| compound | space group | system | measured | theory | remark | result |
|---|---|---|---|---|---|---|
| tetragonal TiPbO3 | - | pressurized to 10 GPa | TiPbO3 (tetragonal perovskite, P4mm) at ambient pressure: highest zone-centre phonon = 626.8 cm⁻¹ (ceramic, 300 K, unpolarised Raman) | DFT (PBEsol) | doubtful; without LO-TO splitting | maximum zone-center phonon frequency (no LO-TO splitting) 594 cm^-1 |
| PtPdCo | P3m1, trigonal | - | - | DFT (PBE) | - | ħω_p,c 5.362 eV; ⟨ρλ⟩ (orientational average) 6.376 10⁻¹⁶ Ω m²; (ρλ)_ab 5.370 10⁻¹⁶ Ω m²; ρλ product along [001] 10.19 10⁻¹⁶ Ω m² |
| In3Ga4As3Sb4 | R3m | - | - | DFT (PBE) | - | formation energy per atom -0.18 eV atom⁻¹ |
| ordered Al0.25Ga0.75As0.5Sb0.5 | P1, triclinic | P1 ordering, 46% unlike pairs | - | r2SCAN meta-GGA | doubtful: it includes the strain energy of another functional's geometry | relative energy vs. Cm ordering -10.90 meV/atom |